{"formula": "CsCl-type CsI", "case": "(110) facet, d_slab = 9.9 Å", "xc": "DFT-r2SCAN", "remark": "doubtful: it includes the strain energy of another functional's geometry", "surface formation energy [J/m²]": 0.14}
{"formula": "AlO₆Pb₂Ta", "sg": "Pmm2, No. 25", "case": "neutral oxygen monovacancy (V_O) (site 4 of 5), 40 atoms/cell", "xc": "DFT-PBE", "calculated largest eigenvalue gap in the neighborhood of the Fermi level [eV]": 1.065, "calculated E_LUMO − E_HOMO [eV]": 0.085}
{"formula": "PdZnAl4", "sg": "I422", "xc": "PET-OMAD-S (machine-learned potential)", "C44 [GPa]": 22.92, "Poisson's ratio ν_H in the Hill approximation": 0.366, "longitudinal sound speed in the polycrystalline material [km s⁻¹]": 5.380, "shear sound speed (polycrystalline) [km s⁻¹]": 2.476, "Debye temperature derived from elastic moduli [K]": 331.0}
{"formula": "BaZrS3", "sg": "P3m1", "case": "(11-20) surface, 6.7 Å film", "xc": "DFT-PBEsol", "mean NN distance [Å]": 2.526, "distance between the top and bottom atomic planes of the slab [Å]": 6.565, "shortest interatomic distance [Å]": 2.301}
{"formula": "FePd", "sg": "R-3m, No. 166", "case": "(11-20) facet, d_slab = 5.3 Å", "xc": "DFT (LDA)", "calculated band gap [eV]": 0.00}
{"formula": "InRbTe₂", "sg": "I4/mcm, No. 140", "case": "(101) facet, d_slab = 8.5 Å", "xc": "DFT-r2SCAN", "surface formation energy [J/m²]": 0.32}
{"formula": "BiSbTe₃", "case": "neutral tellurium monovacancy (V_Te) (next to 3 Bi and 3 Sb) in a sheet, 35 atoms/cell", "xc": "DFT-PBE", "vertical height h between the lowest and highest atoms [Å]": 7.663, "average displacement of first-nearest-neighbor atoms away from the defect site [Å]": -0.056, "max. displacement of host atoms [Å]": 0.377}
{"formula": "chalcopyrite AgGaS2", "sg": "I-42d", "xc": "MACE-MPA-0 (machine-learned potential)", "atomic volume [Å³ per atom]": 22.2, "measured": "volume 21.15 Å³/atom (diffraction)"}
{"formula": "FeCo2Ni", "sg": "P4/mmm", "xc": "DFT-PBEsol", "electronic density of states near the Fermi level (within about 0.4 eV) [states/eV per atom]": 0.945, "spin polarization near E_F [%]": -59.69, "highest spin moment of any atom [Bohr magnetons]": 2.700}
{"formula": "HfPtSe₂Te₂", "sg": "P3m1, No. 156", "xc": "r²SCAN+rVV10", "electronic density of states near the Fermi level (within about 0.4 eV) [states/eV per atom]": 0.147}
{"formula": "Th3P4-type Hf₃N₄", "case": "substitutional silicon impurity at the nitrogen site (Si_N), 1 out of 16", "xc": "PW91", "remark": "doubtful", "net spin magnetisation per cell [Bohr magnetons]": 0.477, "highest spin moment of any atom [Bohr magnetons]": 0.100}
{"formula": "AgS₃Ti₃", "sg": "P6₃/mmc, No. 194", "xc": "SevenNet-0 (machine-learned potential)", "formation energy from the elements [eV atom⁻¹]": -0.90}